Simulation summary

- Ta3TiW4 (Cmmm, #65): r2SCAN+D3(BJ)-ATM volume 16 Å³/atom
- AlNi2 (I4/mmm, #139): r2SCAN+SOC volume 11 Å³/atom
- ordered Hf0.5Zr0.5Ag (P4mm, #99): DFT (PBEsol) density of states within about 0.2 eV of the Fermi level 0.538 states/eV per atom, mean Fermi velocity 4.791 10⁵ m/s, shear modulus (Hill average) 56.21 GPa, Young's modulus (Hill average) 147.0 GPa, elastic constant C11 170.7 GPa, elastic constant C12 106.1 GPa
- AgZn3 (Cmmm, #65): hybrid DFT (HSE06) (remark: without LO-TO splitting) top optical phonon 185 cm-1
- potassium tantalum oxide (Cmmm, #65): hybrid DFT (HSE06) calculated band gap 3.7 eV; vs observed: KTaO3 (Pm-3m): band gap 3.5 eV (powder, diffuse reflectance)
- AgSc2Sn (Fm-3m, #225): PET-OMat-S (machine-learned potential) shear modulus (Hill average) 21.81 GPa, Young's modulus (Hill average) 59.65 GPa, elastic constant C11 80.91 GPa, elastic constant C12 71.87 GPa, elastic constant C44 53.00 GPa, Poisson's ratio (Hill average) 0.367
- Cd3HgSTe3 (Pm, #6): rSCAN energy of formation -0.5 eV/atom
- Rb2Cu2SeTe (P-6m2): DFT (PBEsol) energy of formation -0.6 eV/atom